Simulation summary

double perovskite Ba2ScSbO6
functional: B3PW91
computed band gap E_g: 5.48 eV
lab value: band gap = 4.2 eV (powder, diffuse reflectance)

ordered In0.25Ga0.5Al0.25Sb [P3m1]
functional: evGW0@r2SCAN
computed band gap E_g: 0.73 eV